Calculated properties

When RuPd (R-3m) is calculated with HISS, the mean atomic volume is 14 Å^3/atom.
When ZrPt2S2Te4 (P3m1) (+2.25% (0001) biaxial strain) is calculated with rVV10, the mean atomic volume is 26 Å^3/atom.
We ran DFT-HSE06 on HfTi2Rh2NiAl3 (Amm2) and found that its mean atomic volume is 15 Å^3/atom.
We ran DFT-PBEsol on Na3HF2 (Immm) (under uniaxial strain of +0.8% in the [001] direction) and found that its mean atomic volume is 13 Å^3/atom.
We ran vdW-DF-cx on lithium nitride (Pm-3m) (under uniaxial strain of +1% in the [001] direction) and found that its mean atomic volume is 15 Å^3/atom. As measured, unstrained Li3N (P6/mmm) has a volume of 11.36 Å³/atom (diffraction).
When rock-salt aluminum phosphide is calculated with DFT (LDA), the mean atomic volume is 16 Å^3/atom.
When Rb4H2O2BrCl (Pm) is calculated with DFT (LDA), the mean atomic volume is 23 Å^3/atom.
We ran HISS on Cu2HgSnS2Te2 (Fmm2) and found that its mean atomic volume is 26 Å^3/atom.